Simulation summary

crystal	space group	case	experiment	theory	result
Np2Rh2Zn	P4/mbm	-	-	PET-OMat-S (machine-learned potential)	formation energy -0.3 eV/atom
MnPd5	Amm2	-	-	MACE-MPA-0 (machine-learned potential)	shear modulus (Hill average) 43.49 GPa; Young's modulus (Hill average) 118.5 GPa; Poisson's ratio (Hill average) 0.362; longitudinal speed of sound in a polycrystal 4.386 km/s; transverse speed of sound in a polycrystal 2.037 km/s; elastic Debye temperature 273.9 K
AlBiS2	P2/c	-	-	OFR2	volume 22 Å³/atom
C<sub>10</sub>H<sub>12</sub>Br<sub>2</sub>CuN<sub>4</sub>O<sub>2</sub>	#2	at a pressure of 2 GPa	C10H12Br2CuN4O2 (P-1) at ambient pressure: volume 10.84 Å³/atom (123 K, diffraction)	HSE06+D3(BJ)	volume 10 Å³/atom